First-principles data

Q: What does HSE06@PBE give for Na₃BiO₄ (Cmmm, #65)?
A: The computed band gap is 2.4 eV.
Measurements on Na3BiO4 (monoclinic, P2/c) find a band gap of 2.61 eV (powder).

Task: estimate the PBE+D3 result for Li₄AsH (I4₁/a, #88).
Answer: energy of formation -0.6 eV/atom

Q: What does GGA-PBEsol give for fcc gold?
A: The volume is 17 Å³/atom.
As measured, it has a volume of 16.88 Å³/atom (293 K, diffraction).

Task: estimate the PW91 result for AgCu₂Sn (F4̄3m, #216) (at 16 GPa).
Answer: computed band gap 0.0 eV

Q: What does GGA-PBEsol give for t-zirconium oxide (-2% uniaxial strain along [110])?
A: The lowest optical phonon at the zone centre (negative if imaginary) is 126.4 cm⁻¹, the mean electronic relative permittivity is 5.588 and the long-wavelength refractive index (mean over directions) is 2.364.
In the lab, ZrO2 (tetragonal, P42/nmc) shows a refractive index of 2.05 (film, visible region, approximate). In the lab, unstrained ZrO2 (tetragonal, P42/nmc) shows an electronic permittivity of 4.9 (orientation average).

Q: What does SevenNet-0 (machine-learned potential) give for lead hafnate (Pnma, #62)?
A: The energy relative to the Pm-3m structure is -29.80 meV/atom.

Q: What does DFT-LDA give for Ga₄Al₃N₇ (R3m, #160)?
A: The hole mass (harmonic mean over directions) is 0.705 m_e.

Task: estimate the GGA-PBE result for LaBiS₃ (P3m1, #156).
Answer: bulk modulus 54 GPa

Q: What does DFT-LDA give for Sn₂PI (Pmc2₁, #26) (-1.5% biaxial strain in the (100) plane) (remark: doubtful: it includes the strain energy of another functional's geometry)?
A: The energy relative to the unstrained cell is -2.673 meV/atom.

Task: estimate the MS2 result for aluminium phosphide (P6₃mc, #186) (on the lattice of AlAs).
Answer: computed band gap 2.5 eV
In the lab, unstrained AlP (zincblende, F-43m) shows a band gap of 2.43 eV (300 K, indirect).

Task: estimate the rVV10 result for InSbSe₃ (R3m, #160) (-1.5% biaxial strain in the (0001) plane).
Answer: lowest optical phonon at the zone centre (negative if imaginary) 42.51 cm⁻¹

Task: estimate the PET-OMat-S (machine-learned potential) result for ordered In₀.₅Ga₀.₅P₀.₅As₀.₅ (R3m, #160) (+1% biaxial strain in the (0001) plane).
Answer: volume 26 Å³/atom

Task: estimate the HSE result for fluorite-type magnesium fluoride.
Answer: computed band gap 8.7 eV
Measurements on MgF2 (P42/mnm) find a band gap of 12.4 eV (reflectance).

Q: What does GGA-PBE give for Bi₂FeAlO₆ (R3̄, #148) (+2% biaxial strain in the (0001) plane, other dimensions held)?
A: The largest spin moment on one atom is 3.977 μB, the energy relative to the unstrained cell is 9.062 meV/atom and the mean in-plane stress, positive in tension is 6.176 GPa.

Q: What does PET-MAD-S 1.6 (machine-learned potential) give for ordered KTa₀.₅Nb₀.₅O₃ (Pm, #6) (-2.25% biaxial strain in the (001) plane)?
A: The energy relative to the unstrained cell is 9.875 meV/atom and the mean in-plane stress, positive in tension is -5.788 GPa.

Q: What does MACE-MPA-0 (machine-learned potential) give for PbBiGaTe4 (I-4m2)?
A: The lowest optical phonon at the zone centre (negative if imaginary) is -117.5 cm⁻¹.